First-principles data

DFT-HSE06 gives 2H-gallium(III) phosphide a calculated widest band gap in the vicinity of the Fermi level of 2.136 eV and a calculated gap between the highest occupied and lowest unoccupied levels of 2.136 eV. In the lab, GaP (wurtzite, P63mc) shows a band gap of 2.13 eV (nanostructure, 4 K).

DFT-r2SCAN gives Cl_{O} in Ba2RuInO6 (Fm-3m) (1/18 substitution) (remark: not the ground state) a substitution energy of 2.3 eV.

DFT-r2SCAN gives the (010) surface of FeAuSb4 (P21/c) (12.8 Å film) (remark: doubtful: it includes the strain energy of another functional's geometry) a γ_surf of 0.6 J m-2.

r²SCAN+SOC gives Ca3Ga2Ge4 (C2/m) (remark: doubtful: it includes the strain energy of another functional's geometry) a heat of formation of -0.5 eV/atom.